| Formula | Space group | System | Method | Result | experimental value |
|---|---|---|---|---|---|
| HfCoGa<sub>2</sub> | Cmcm | (100)-plane biaxial strain: +2%, cell clamped out of plane | DFT (r2SCAN) | calculated band gap E<sub>g</sub> 0.0 eV | - |
| TiCoPtAl | Pmma | uniaxial strain ε = -0.75% along [010] | vdW-DF-C09 | D(E) averaged from about 0.2 eV below to about 0.2 eV above E<sub>F</sub> 0.640 states/eV per atom | - |
| V<sub>2</sub>Fe<sub>3</sub>Sn<sub>3</sub> | Pmmm | lattice fixed to that of Mn<sub>2</sub>Fe<sub>3</sub>Sn<sub>3</sub> | PBEsol+DMFT | calculated band gap E<sub>g</sub> 0.0 eV | - |
| ordered K<sub>0.25</sub>Rb<sub>0.75</sub>LiTe | P-1 | - | DFT (r2SCAN) | CBM effective mass 0.26 mₑ | - |
| ordered TaSn<sub>0.5</sub>Si<sub>1.5</sub>C<sub>3</sub> | P1 | lattice fixed to that of Ge<sub>2</sub>SnSi<sub>3</sub>C<sub>6</sub> | DFT-PBEsol | D(E) averaged from about 0.4 eV below to about 0.4 eV above E<sub>F</sub> 0.280 states/eV per atom | - |
| UGe<sub>2</sub> | Cmmm | (100)-plane biaxial strain: +4.5% | DFT-PBEsol | lattice parameter along the a axis 3.899 Å; b lattice parameter 14.23 Å; unit-cell edge length c 4.365 Å; theoretical density 10.51 g/cc; mean nearest-neighbor separation 2.815 Å; distance from uranium to the closest atom in its first coordination shell 2.869 Å | UGe2 (orthorhombic, Cmmm): a = 4.04, c = 4.12 Å (Cmmm setting, on the paper's own axes) |
| Co<sub>2</sub>Ni<sub>3</sub>Al<sub>3</sub> | Amm2 | under 5 GPa pressure | BEEF-vdW | mean atomic volume 11 Å³ per atom | - |
| ordered Sr<sub>0.5</sub>Ca<sub>0.5</sub>S<sub>0.5</sub>Se<sub>0.5</sub> | R3m | - | DFT (LDA) | mean atomic volume 25 Å³ per atom | - |
| W<sub>2</sub>AuAl | I4/mmm | - | LAK | D(E) averaged from about 0.2 eV below to about 0.2 eV above E<sub>F</sub> 0.507 states/eV per atom; average v<sub>F</sub> 5.133 10⁵ m/s | - |
| Ag<sub>6</sub>AsPTe<sub>8</sub> | Pm | - | DFT (r2SCAN) | theoretical density 5.965 g/cc; mean nearest-neighbor separation 2.632 Å; lattice parameter along the a axis 7.323 Å; b lattice parameter 8.803 Å; unit-cell edge length c 7.659 Å; lattice angle β of the conventional cell 90.01 deg | - |
| Al4B2P5Sb | P3m1 | - | DFT (r2SCAN) | enthalpy of formation -0.2 eV/atom | - |
| Nb<sub>3</sub>V<sub>3</sub>RhGa | R3 | - | PET-OMat-S (machine-learned potential) | elastic constant C<sub>44</sub> 73.34 GPa; Poisson's ratio (Voigt–Reuss–Hill average) 0.330; polycrystalline longitudinal sound velocity 5.724 km/s; polycrystalline transverse sound velocity 2.884 km/s; θ<sub>D</sub>^el 385.3 K | - |